Computed values

- Cs$_{4}$Ca$_{2}$TeS$_{3}$ in Cm, No. 8: HSE cell volume per atom 41.5 Å³/atom
- HfPd$_{2}$Zn in P6$_{3}$/mmc, No. 194: PET-MAD-S 1.6 (machine-learned potential) cell volume per atom 16.5 Å³/atom
- MgCd$_{2}$S$_{3}$ in P3m1, No. 156, -3% biaxial strain in the (0001) plane: GGA-PBEsol cell volume per atom 23.2 Å³/atom
- Rb2PdF3Cl in Amm2: r2SCAN+D3(BJ)-ATM cell volume per atom 21.9 Å³/atom
- NiAs-type MgSe in P63/mmc: WC cell volume per atom 20.9 Å³/atom
- C49 hafnium digermanide, -0.75% biaxial strain in the (001) plane: GGA-PBEsol cell volume per atom 17.2 Å³/atom; vs measured: unstrained HfGe2 (Cmcm): volume = 18.03 Å³/atom (diffraction)
- MgCd$_{2}$Zn$_{2}$Se$_{5}$ in I-4m2, No. 119: LDA cell volume per atom 24.8 Å³/atom
- Hf3TaCN3 in Pmm2: PET-OMAD-S (machine-learned potential) cell volume per atom 11.3 Å³/atom
- In3AlNAs3 in Cm: HSE cell volume per atom 23.2 Å³/atom
- Ni2CuIn in Pmmm: MS-B86bl cell volume per atom 13.0 Å³/atom
- Nb$_{2}$W$_{2}$CN in I-4m2, No. 119: GGA-PBEsol cell volume per atom 12.6 Å³/atom
- MgIr2Ga in P4/mmm, +1.5% biaxial strain in the (100) plane: HSE cell volume per atom 14.3 Å³/atom
- LuInOSe$_{2}$ in P4/nmm, No. 129: GGA-PBEsol cell volume per atom 20.2 Å³/atom
- TaRu2 in P63/mmc: PET-OMat-S (machine-learned potential) cell volume per atom 15.3 Å³/atom
- Ti$_{2}$NbSi$_{2}$ in P4/mbm, No. 127, +1.5% uniaxial strain along [110]: HSE cell volume per atom 15.3 Å³/atom
- BaAg$_{2}$Ge$_{2}$ in I4/mmm, No. 139: HSE cell volume per atom 23.1 Å³/atom; vs measured: volume = 22.42 Å³/atom (diffraction)